First-principles data

crystal  space group  case  measured  method  remark  result
GaN  -  neutral N vacancy, supercell size: 36 atoms  undoped GaN (P63mc): band gap 3.34 eV  PBE  -  theoretical widest gap near the Fermi level 2.037 eV; theoretical gap between filled and empty levels 0.000 eV
MoSSe7W3  P3m1  neutral Se vacancy (site 5 of 7), supercell size: 36 atoms  -  GFN1-xTB (tight binding)  -  theoretical widest gap near the Fermi level 0.311 eV; theoretical gap between filled and empty levels 0.311 eV
N2SeTh2  I4/mmm  -  -  HSE06+D3(BJ)  -  theoretical widest gap near the Fermi level 2.584 eV; theoretical gap between filled and empty levels 2.584 eV
CdZnGe2O6  R3  neutral Cd interstitial, 40-atom cell  -  HSE06@PBE  -  theoretical widest gap near the Fermi level 2.458 eV; theoretical gap between filled and empty levels 1.177 eV
ordered Zr0.25Hf0.75O2  Pmmm  neutral O vacancy (site 1 of 4), supercell size: 24 atoms  -  PBEsol0  -  theoretical widest gap near the Fermi level 2.976 eV; theoretical gap between filled and empty levels 2.185 eV
Al6As5Sb  P3m1  substitutional Ge impurity at the As site (site 2 of 5), dopant: Ge, 5%  -  RPBE  doubtful: the moment doesn't fit the electron count, so bands are partly filled on this k-mesh  theoretical widest gap near the Fermi level 0.796 eV; theoretical gap between filled and empty levels 0.000 eV
rutile O2Sn  P4_2/mnm  substitutional P impurity at the O site, doped at 1 in 16, biaxially strained by +2% in the (001) plane  undoped O2Sn (rutile, P42/mnm): band gap 3.7 eV  HSE06@PBE  -  theoretical widest gap near the Fermi level 0.952 eV; theoretical gap between filled and empty levels 0.952 eV; net spin moment of the cell 0.995 μB; largest spin moment on one atom 0.283 μB
ordered ZnS0.5Se0.5  P3m1  substitutional Cd impurity at the Zn site (next to 1 S and 3 Se), 1 out of 18  -  HSE06  -  theoretical widest gap near the Fermi level 2.646 eV; theoretical gap between filled and empty levels 2.646 eV
Hf3O8Sn  Immm  substitutional Bi impurity at the Hf site (site 1 of 2), 1 out of 6  -  PBEsol  -  theoretical widest gap near the Fermi level 0.924 eV; theoretical gap between filled and empty levels 0.000 eV
rutile GeO2  -  -  band gap 4.68 eV (rutile)  r²SCAN0  -  theoretical widest gap near the Fermi level 4.930 eV; theoretical gap between filled and empty levels 4.930 eV
GaInSSe  -  substitutional Ge impurity at the Ga site in a sheet, 1 out of 9  -  PBE  doubtful: the moment doesn't fit the electron count, so bands are partly filled on this k-mesh  theoretical widest gap near the Fermi level 0.799 eV; theoretical gap between filled and empty levels 0.000 eV
ordered Zr0.5Ti0.5O2  Pnc2  neutral Ti-on-Zr antisite, supercell size: 24 atoms  undoped Zr0.5Ti0.5O2 (alloy, Pbcn): band gap 3.65 eV (diffuse reflectance at room temperature)  PBEsol0  -  theoretical widest gap near the Fermi level 5.144 eV; theoretical gap between filled and empty levels 5.144 eV
TaNbO5  Pmm2  N substituting for O (site 3 of 6), 2.5% N  -  PBEsol  -  theoretical widest gap near the Fermi level 0.610 eV; theoretical gap between filled and empty levels 0.378 eV
BN  Fmm2  neutral B vacancy, under +0.75% of biaxial strain in the (010) plane, 24-atom cell  undoped BN (phase not stated): band gap 6.4 eV (300 K, indirect)  LDA  doubtful: the moment doesn't fit the electron count, so bands are partly filled on this k-mesh  theoretical widest gap near the Fermi level 2.442 eV; theoretical gap between filled and empty levels 0.000 eV
ordered Ge0.1875Si0.8125  Pm  -  -  HSE06  -  theoretical widest gap near the Fermi level 1.190 eV; theoretical gap between filled and empty levels 1.190 eV
AlGaInP3  Cm  neutral P vacancy (next to 1 Al, 1 Ga and 2 In), biaxial ε_∥ = +1.6%, (100) plane in the ordered lattice's basis, cell size 36 atoms  -  PBEsol  doubtful  theoretical widest gap near the Fermi level 0.682 eV
4H-S2Sn  -  substitutional P impurity at the S site (site 2 of 2), 1 out of 16  undoped S2Sn (4-layer polytype, P63mc): band gap 2.22 eV (optical absorption)  PBE+D3(BJ)  doubtful  theoretical widest gap near the Fermi level 0.309 eV
MgZnO2  C2/m  neutral Mg vacancy (site 2 of 2), 32-atom cell  Mg0.5Zn0.5O (alloy): band gap 4.5 eV (film, metastable solid solution)  LDA  -  theoretical widest gap near the Fermi level 1.948 eV; theoretical gap between filled and empty levels 0.000 eV
tetragonal O2Zr  -  substitutional N impurity at the O site, dopant: N, 6.25%  undoped O2Zr (tetragonal, P42/nmc): band gap 5.8 eV  LDA  -  theoretical widest gap near the Fermi level 2.646 eV; theoretical gap between filled and empty levels 0.108 eV
NaSrIn3P4  P-43m  -  -  PBE0@PBE  -  theoretical widest gap near the Fermi level 1.369 eV; theoretical gap between filled and empty levels 1.369 eV
tetragonal O3W  P4/ncc  neutral O vacancy (next to 2 W), supercell size: 32 atoms  undoped O3W (P21/c): band gap 2.7 eV (indirect)  B3LYP  doubtful  theoretical widest gap near the Fermi level 1.650 eV; net spin moment of the cell 0.000 μB
MgZn3O4  Pmm2  neutral Zn-on-Mg antisite, 32-atom cell  Mg0.25Zn0.75O (alloy, wurtzite, P63mc): band gap 3.8 eV (film, 300 K, optical absorption)  r2SCAN  -  theoretical widest gap near the Fermi level 1.570 eV; theoretical gap between filled and empty levels 1.570 eV
MoS2  -  two-dimensional (2D) nanosheet, +1.5% in-plane biaxial strain  -  GFN1-xTB (tight binding)  -  theoretical widest gap near the Fermi level 1.914 eV; theoretical gap between filled and empty levels 1.914 eV
Y2InN3  I4/mmm  neutral Y-on-In antisite, 30-atom cell  -  LDA  -  theoretical widest gap near the Fermi level 0.535 eV; theoretical gap between filled and empty levels 0.535 eV